Q: What does r2SCAN+D3 give for CsTbCdSe3 (Cmcm)?
A: The a is 4.256 Å, the length of lattice vector b is 15.867 Å and the c is 11.106 Å.
Experimentally, it has a = 4.261, b = 15.832, c = 11.11 Å (153 K, diffraction, on the paper's own axes).

Task: estimate the BEEF-vdW result for cubic Laves phase Al₂Lu.
Answer: a 7.739 Å
In experiments on it, a = 7.742 Å (powder XRD).

Q: What does HSE06+D3 give for rock-salt sodium hydride?
A: The a is 4.655 Å.
As measured, NaH (Fm-3m) has a = 4.88 Å (rock salt, X-ray diffraction).

Q: What does PBE+D3 give for cubic perovskite europium titanium oxide?
A: The a is 3.899 Å.
Measurements on EuTiO3 (Pm-3m) find a = 3.905 Å (cubic perovskite).